| Crystal | Space group | System | Theory | Remark | Result | lab value |
|---|---|---|---|---|---|---|
| InGe2SbTe5 | P3m1 | - | rev-vdW-DF2 | - | ΔE_f -0.15 eV/atom | - |
| CuFeSeTe | Pmm2 | (001)-plane biaxial strain: +1.6%, cell clamped out of plane | rev-vdW-DF2 | - | net magnetization 0.00 μB/atom | - |
| InGaAs2 | P-4m2 | on the lattice of InGaP2 | PBE+D3(BJ) | - | hole eff. mass (directional harmonic avg.) 0.089 m_0 | - |
| ZnSiSb2 | P3m1 | [0001] axis strained uniaxially by +2.4% | PBE | - | average volume per atom 29.1 A^3/atom | - |
| ZrSnSe4 | - | 2D sheet | revPBE | - | E_vac − E_F 5.83 eV | - |
| Ge2BiGaTe5 | P3m1 | - | rev-vdW-DF2 | - | a-axis length 4.217 Å; c-axis length 16.93 Å; ρ 6.761 g/cm^3; average nearest-neighbor distance ⟨d_NN⟩ 2.941 Å | - |
| Ta2TiC3 | P-3m1 | - | LDA | - | calculated band gap 0.00 eV | - |
| CuSbF2Br2 | P4mm | in the CuSbF2Cl2 lattice | PBE+D3(BJ) | - | average nearest-neighbor distance ⟨d_NN⟩ 2.345 Å; mean distance between the Br site and its first-shell neighbors 2.576 Å | - |
| LaRhGe3 | I4mm | under biaxial strain of +1.2% in the (110) plane | r2SCAN | - | a-axis length 4.444 Å; c-axis length 10.20 Å; ρ 7.582 g/cm^3; average nearest-neighbor distance ⟨d_NN⟩ 2.592 Å; shortest center-to-vertex distance in the Ge coordination polyhedron 2.425 Å; maximum first-shell Ge–neighbour separation r_max 2.758 Å | unstrained LaRhGe3 (body-centred tetragonal, non-centrosymmetric, I4mm): a = 4.419, c = 10.049 Å (300 K, powder XRD) |
| Ba2ZrHfO6 | Fm-3m | - | PBE | - | average volume per atom 15.0 A^3/atom | - |
| Pd3Ni3GeSi2 | P-6 | at a pressure of 12 GPa | PBEsol | - | average volume per atom 12.0 A^3/atom | - |
| fluorite-type silica | - | - | PBE | - | calculated band gap 1.78 eV | SiO2 (quartz, P3121): band gap 9.0 eV (approximate) |
| ordered GeS0.75Se0.25 | C2/m | - | SevenNet-l3i5 (machine-learned potential) | - | lowest zone-centre optic mode frequency (negative when imaginary) -115.3 cm-1 | - |
| Fe3Co4Pd5 | Pmmm | - | MACE-MPA-0 (machine-learned potential) | - | lowest zone-centre optic mode frequency (negative when imaginary) 83.35 cm-1 | - |
| CuPdNiGa | F-43m | at a pressure of 5 GPa | optB88-vdW | - | N(E) within ~0.2 eV of E_F 0.518 states/eV per atom; average v_F 5.806 10⁵ m/s | - |
| NiO (nickel oxide) | R-3m | [11-20] axis strained uniaxially by -2% | rigid-ion Morse (force field) | - | average volume per atom 9.1 A^3/atom | unstrained NiO (Fm-3m): volume 9.11 Å³/atom (diffraction) |
| NbW3Si4 | Pmm2 | on the lattice of ZrW3Si4 | PBEsol | - | average nearest-neighbor distance ⟨d_NN⟩ 2.570 Å; mean bond length between the Nb site and its 12 nearest neighbours 2.841 Å | - |
| ordered Ga0.75Al0.25N | P3m1 | [0001] axis strained uniaxially by +1.6% | PBE0@PBE | - | calculated band gap 4.16 eV | Ga0.75Al0.25N (alloy, amorphous): optical gap 4.1 eV (film, from transmission cutoff near 300 nm, UV-visible transmission) |
| ordered Ga0.25In0.25Al0.5N | P4/mmm | at a pressure of 8 GPa | PBEsol | doubtful | hole eff. mass (directional harmonic avg.) 0.478 m_0 | - |
| NaLi2Bi3S6 | C2/m | +3% biaxial strain in the (010) plane | PBE | - | energy relative to the unstrained structure 9.590 meV per atom; average in-plane stress (σ_xx + σ_yy)/2 (tensile > 0) 2.146 GPa | - |
| MnBiTe3 | C2/m | - | rev-vdW-DF2 | - | average volume per atom 29.9 A^3/atom | - |
| LiAuB2C2 | P-3m1 | - | SevenNet-l3i5 (machine-learned potential) | - | average volume per atom 10.0 A^3/atom | - |
| double perovskite Ba2LiOsO6 | - | - | PBEsol | - | N(E) within ~0.2 eV of E_F 0.503 states/eV per atom | - |
| ordered Ga0.6Al0.4Sb | C2 | - | PBE+D3(BJ) | - | effective mass of electrons 0.04 m_0 | - |